Simulation summary

## ordered Mg0.5Zn0.5O (R3m)
DFT (PBEsol) results
lowest optical phonon frequency at Γ (imaginary shown as negative): 117.1 cm⁻¹
mean clamped-ion dielectric constant: 3.865

## Sr3Pb3Nb4S16 (C2/m)
DFT (PBE) results
remark: doubtful: it includes the strain energy of another functional's geometry
formation energy from the elements: -0.99 eV per atom

## In2O3 (C2/m)
r2SCAN meta-GGA results
mean atomic volume: 13.2 Å³ per atom
measured: In2O3 (R-3c): volume = 12.61 Å³/atom (diffraction)

## HfSnO4 (Cmmm)
DFT (PBEsol) results
d_max from Sn to its first coordination shell: 2.080 Å

## Al4AsP3 (P-43m)
DFT (PBEsol) results
Poisson's ratio (Hill): 0.273
empirical-model Hv: 6.694 GPa
polycrystalline longitudinal elastic wave velocity vl: 7.224 km s⁻¹
transverse sound velocity vt of the polycrystalline aggregate: 4.034 km s⁻¹
Debye temperature ΘD from the average sound velocity: 484.6 K

## Ti8CN3 (C222), under biaxial strain of +3.6% in the (001) plane, other dimensions fixed
GFN1-xTB (tight binding) results
strain energy per atom: 41.31 meV atom⁻¹
mean in-plane stress σ∥ (positive = tensile): 13.29 GPa

## ThCu2Ge2 (P4/nmm)
PET-MAD-S 1.6 (machine-learned potential) results
lowest optical phonon frequency at Γ (imaginary shown as negative): 25.62 cm⁻¹

## PtAg3 (Pm-3m)
PET-OMat-S (machine-learned potential) results
mean atomic volume: 17.0 Å³ per atom

## zinc-blende ZnS, +2% strain applied along the [111] axis
DFT (PBEsol) results
static dielectric constant ε0: 9.1
measured: unstrained ZnS (sphalerite, F-43m): static permittivity = 8.3 (at 10^12 Hz)

## Ba3ZrSn2O9 (P4/mmm), biaxially strained by +2.4% in the (001) plane
SevenNet-0 (machine-learned potential) results
mean atomic volume: 15.4 Å³ per atom

## GdTlMo2O8 (P4/nnc)
PBE+U results
maximum atom-resolved spin moment: 6.840 μ_B

## Nb4C3Hf (P63/mmc), +1.5% biaxial strain in the (0001) plane
PET-OMAD-S (machine-learned potential) results
mean atomic volume: 13.7 Å³ per atom